[MACE-MPA-0 (machine-learned potential)] WTiHfC₂ (space group R3m, no. 160): elastic constant C44 = 63.34 GPa, Poisson's ratio (Hill average) = 0.317, longitudinal speed of sound in a polycrystal = 5.556 km/s, transverse speed of sound in a polycrystal = 2.877 km/s, elastic Debye temperature = 413.7 K
[GFN1-xTB (tight binding)] InGaAsP3 (space group P3m1): elastic constant C44 = 32.62 GPa, Poisson's ratio (Hill average) = 0.386, longitudinal speed of sound in a polycrystal = 4.366 km/s, transverse speed of sound in a polycrystal = 1.884 km/s, elastic Debye temperature = 223.9 K
[PET-MAD-S 1.6 (machine-learned potential)] ZnPb₂Se₂Te (space group I4/mmm, no. 139): elastic constant C44 = 5.77 GPa, Poisson's ratio (Hill average) = 0.339
[PET-OMAD-S (machine-learned potential)] ZrSiO4 (space group I41/amd): elastic constant C44 = 101.4 GPa, Poisson's ratio (Hill average) = 0.297, longitudinal speed of sound in a polycrystal = 8.603 km/s, transverse speed of sound in a polycrystal = 4.622 km/s, elastic Debye temperature = 692.9 K [observed: C44 = 113.6 GPa (zircon, single crystal, set iii of three), Poisson's ratio = 0.25 (zircon, 298 K), longitudinal speed of sound = 8.935 km/s (zircon, single crystal, 298 K, Hill average from single-crystal elastic constants, ultrasonic pulse), transverse speed of sound = 4.828 km/s (zircon, single crystal, 298 K, Hill average from single-crystal elastic constants, ultrasonic pulse), Debye temperature = 718 K (single crystal, from elastic constants, mean sound speed from measured single-crystal elastic constants)]
[PET-OMAD-S (machine-learned potential)] Li3Al2 (space group R-3m): elastic constant C44 = 26.78 GPa, Poisson's ratio (Hill average) = 0.170, longitudinal speed of sound in a polycrystal = 7.164 km/s, transverse speed of sound in a polycrystal = 4.516 km/s, elastic Debye temperature = 588.0 K
[GGA-PBEsol] In₂RhLi (space group Fm3̄m, no. 225): elastic constant C44 = 72.44 GPa, Poisson's ratio (Hill average) = 0.322, longitudinal speed of sound in a polycrystal = 4.358 km/s, transverse speed of sound in a polycrystal = 2.233 km/s, elastic Debye temperature = 292.0 K
[PBEsol+D3(BJ)] Al₃NP₂ (space group P3m1, no. 156): elastic constant C44 = 41.15 GPa, Poisson's ratio (Hill average) = 0.297, Vickers hardness (empirical estimate) = 7.378 GPa, longitudinal speed of sound in a polycrystal = 8.062 km/s, transverse speed of sound in a polycrystal = 4.328 km/s, elastic Debye temperature = 563.5 K
[EAM (force field)] Pt2CuAl (space group P3m1): elastic constant C44 = 36.84 GPa, Poisson's ratio (Hill average) = 0.367, longitudinal speed of sound in a polycrystal = 3.993 km/s, transverse speed of sound in a polycrystal = 1.829 km/s, elastic Debye temperature = 252.9 K
[GGA-PBEsol] Al₂CuRh (space group Fm3̄m, no. 225): elastic constant C44 = 104.8 GPa, Drude plasma energy (mean over directions) = 7.324 eV, resistivity times mean free path, ρλ (mean over directions) = 8.156 10⁻¹⁶ Ω m², Poisson's ratio (Hill average) = 0.355
[GGA-PBEsol] stishovite (SiO2) (space group P42/mnm): elastic constant C44 = 239.3 GPa, highest zone-centre vibration of the computed cell = 926.2 cm⁻¹, Poisson's ratio (Hill average) = 0.210, longitudinal speed of sound in a polycrystal = 11.63 km/s, transverse speed of sound in a polycrystal = 7.042 km/s, elastic Debye temperature = 1165 K [observed: C44 = 252 GPa (stishovite (rutile structure), 298 K), Poisson's ratio = 0.217 (stishovite), longitudinal speed of sound = 11.92 km/s (stishovite, 300 K), transverse speed of sound = 7.36 km/s (stishovite, 298 K, isotropic average from elastic moduli), Debye temperature = 1217 K (stishovite, from elastic constants, from room-temperature mean sound velocity)]
[PET-OMat-S+D3(BJ) (machine-learned potential)] Zn₂CdSeTe₂ (space group I4̄m2, no. 119): elastic constant C44 = 31.16 GPa, Poisson's ratio (Hill average) = 0.307, longitudinal speed of sound in a polycrystal = 3.708 km/s, transverse speed of sound in a polycrystal = 1.958 km/s, elastic Debye temperature = 214.0 K
[GGA-PBEsol] antifluorite Be₂B (space group Fm3̄m, no. 225): elastic constant C44 = 133.1 GPa, Poisson's ratio (Hill average) = 0.194, longitudinal speed of sound in a polycrystal = 12.19 km/s, transverse speed of sound in a polycrystal = 7.507 km/s, elastic Debye temperature = 1240 K [observed: longitudinal speed of sound = 12.7 km/s (ceramic, contains BeO and BeB2 impurities, some porosity), transverse speed of sound = 8 km/s (ceramic, contains BeO and BeB2 impurities, some porosity)]
[PET-OMAD-S (machine-learned potential)] NbAs (space group I4₁md, no. 109), at 10 GPa: elastic constant C44 = 85.20 GPa, Poisson's ratio (Hill average) = 0.312, longitudinal speed of sound in a polycrystal = 6.087 km/s, transverse speed of sound in a polycrystal = 3.181 km/s, elastic Debye temperature = 418.2 K [observed: NbAs (Weyl semimetal phase, I41md) at ambient pressure: Debye temperature = 450 K (single crystal, calorimetric, thermal relaxation calorimetry)]
[r²SCAN] rock-salt LaS (space group Fm3̄m, no. 225): elastic constant C44 = 25.28 GPa, Drude plasma energy (mean over directions) = 5.830 eV, resistivity times mean free path, ρλ (mean over directions) = 11.28 10⁻¹⁶ Ω m², Poisson's ratio (Hill average) = 0.284, longitudinal speed of sound in a polycrystal = 5.047 km/s, transverse speed of sound in a polycrystal = 2.772 km/s
[PET-OMAD-S (machine-learned potential)] SrCuP (space group P63/mmc): elastic constant C44 = 41.89 GPa, Poisson's ratio (Hill average) = 0.212, longitudinal speed of sound in a polycrystal = 5.122 km/s, transverse speed of sound in a polycrystal = 3.098 km/s, elastic Debye temperature = 375.1 K
[PET-OMAD-S (machine-learned potential)] GaBP2 (space group P3m1): elastic constant C44 = 60.74 GPa, Poisson's ratio (Hill average) = 0.240, Vickers hardness (empirical estimate) = 10.12 GPa, longitudinal speed of sound in a polycrystal = 7.167 km/s, transverse speed of sound in a polycrystal = 4.191 km/s, elastic Debye temperature = 554.9 K